Simulation summary

formula, space group, observed, functional, volume [Å3/atom]
BeB12H12, I4/mcm, -, DFT (r2SCAN), 12.0
ferroelectric Sn₂P₂S₆, -, volume = 22.86 Å³/atom (diffraction), r2SCAN+rVV10, 23.4
Sr₄TiN₄, P4̄3m, -, HSEsol, 17.2
Na7Be8MnSiO4(AsO4)7, I-4, -, DFT (r2SCAN), 11.8
BaRhCu₂Al₂, P4/nmm, -, DFT (r2SCAN), 21.2
AgInW₂O₈, P2/c, volume = 12.95 Å³/atom (diffraction), hybrid DFT (HSE06), 12.8
Co₃PtAl₄, R3̄m, -, DFT (r2SCAN), 12.3
ordered SnSe₀.₅S₀.₅, P2₁/m, -, r2SCAN+rVV10, 25.9